Compound, Space group, Functional, Theoretical least direct gap [eV], measured
PtSn3O8, P2/m, HSE06, 2.80, -
β-Si₃N₄, P6₃/m, HSE06, 6.01, "Si3N4 (cubic spinel, Fd-3m): band gap = 4.8 eV (powder, soft X-ray absorption and emission spectroscopy)"